1. t-zirconium oxide, under biaxial strain of -1.5% in the (001) plane: DFT (PBEsol) calculated smallest valence-to-conduction band gap at the same k-point 4.163 eV [expt.: ZrO2 (tetragonal, P42/nmc): smallest direct gap 5.87 eV (film, nanostructure, 5 nm layers in Al2O3 nanolaminate, Al2O3 absorption subtracted, optical transmission and reflection)]
2. Heusler VCo2Al: WC net spin moment 0.49 μ_B/atom [expt.: saturation moment per atom 0.487 μB (Heusler)]
3. ordered Sc0.5In0.5N [P3m1, no. 156], under biaxial strain of -1% in the (0001) plane: HSEsol calculated VBM–CBM gap 2.44 eV
4. NaCdP [P63mc]: DFT (PBE) elastic stiffness c33 30.30 GPa, elastic stiffness c44 4.63 GPa, polycrystalline Poisson's ratio ν (Hill average) 0.305, isotropic aggregate VP 3.596 km/s, polycrystalline transverse sound velocity 1.906 km/s, Debye temperature from elastic constants 215.1 K
5. Cd3STe2 [Cm, no. 8]: r2SCAN meta-GGA a-axis length 19.43 angstrom, unit-cell parameter b 4.483 angstrom, c lattice constant 8.987 angstrom, density 5.448 g/cm^3, average nearest-neighbour interatomic distance 2.669 angstrom, lattice angle β of the conventional cell 103.4 deg
6. ScAl3C3 [P63/mmc, no. 194]: DFT (PBE) a-axis length 3.361 angstrom, c lattice constant 16.78 angstrom, density 3.275 g/cm^3, average nearest-neighbour interatomic distance 2.072 angstrom [expt.: a = 3.355, c = 16.776 Å (diffraction)]
7. Ga2Al2GeO8 [C2/m, no. 12]: MACE-MPA-0+D3(BJ) (machine-learned potential) formation enthalpy -2.47 eV per atom
8. Nb3WIr4Si4 [Pm]: MACE-MPA-0 (machine-learned potential) incompressibility 271 GPa
9. CoCuAl5 [Cm, no. 8], uniaxially strained by +1.2% along [010]: DFT-LDA average volume per atom 13.8 Å³ per atom
10. AgPb3 [Pm-3m]: MACE-MPA-0 (machine-learned potential) formation enthalpy 0.08 eV per atom
11. AuBiTe2O8 [P2, no. 3], external pressure of 4 GPa: DFT (PBEsol) average volume per atom 13.4 Å³ per atom
12. ZrS3 [P21/m], +1% biaxial strain in the (001) plane: DFT-LDA energy difference ΔE with respect to the unstrained lattice 1.931 meV/atom, avg. in-plane stress (+ = tension) 1.540 GPa
13. HfTiO4 [P-4m2]: vdW-DF (remark: doubtful) hole eff. mass (directional harmonic avg.) 1.156 mₑ
14. rutile GeO2 [P42/mnm], +4.5% shear strain between [100] and [001]: PBE0@PBE calculated VBM–CBM gap 4.16 eV [expt.: unstrained GeO2 (rutile, P42/mnm): band gap 4.68 eV]
15. Mo2SSe3 [P3m1]: r²SCAN+rVV10 average volume per atom 20.0 Å³ per atom
16. AgO4I [I-42m], -1% biaxial strain in the (001) plane: PBE+D3(BJ) (remark: without LO-TO splitting) highest Γ-point phonon frequency 761 cm⁻¹